Simulation summary

[r²SCAN] sperrylite (PtAs2): ΔHf = -0.6 eV per atom [experimental value: formation enthalpy = -176 kJ/mol (give or take 0.051, at 298 K, from decomposition pressures by torsion effusion)]
[SCAN] monoclinic BaAl4Se7 [Pc]: unit-cell parameter a = 7.673 Å, unit-cell parameter b = 6.565 Å, lattice parameter c = 14.798 Å, angle β between lattice vectors a and c = 121.11 °
[optB88-vdW] tetragonal ThOTe [P4/nmm]: unit-cell parameter a = 4.148 Å, lattice parameter c = 7.665 Å [experimental value: a = 4.118, c = 7.549 Å (PbFCl type)]
[LAK] orthorhombic NdScO3 [Pnma]: B0 = 170 GPa
[HSEsol] tetragonal AgInTe2 [I-42d]: average volume per atom = 33 A^3/atom [experimental value: volume = 33.02 Å³/atom (diffraction)]
[GGA-PBEsol] CaI2 [P-3m1]: computed band gap = 3.5 eV [experimental value: band gap = 6.0 eV]
[LAK] Ta3N5 [Cmcm], on the r2SCAN structure: computed band gap = 1.9 eV
[HSE] orthorhombic Ba3Dy2P4S16 [Pbcn], at the r2SCAN geometry (remark: 4f levels left out): computed band gap = 3.4 eV
[GGA-PBEsol] phenacite (Be2SiO4): average volume per atom = 9 A^3/atom [experimental value: volume = 8.82 Å³/atom (diffraction)]
[HSEsol] Tl-2212 (Tl2Ba2CaCu2O8): computed band gap = 1.1 eV
[optB88-vdW] millerite (NiS): spin moment at the Ni site = 0.00 μB [experimental value: NiS (NiAs type, P63/mmc): ordered moment = 1.7 μB (for Ni, low-temperature phase, approximate)]
[PBE+D3] pyrite-type PtSb2 [Pa-3]: B0 = 118 GPa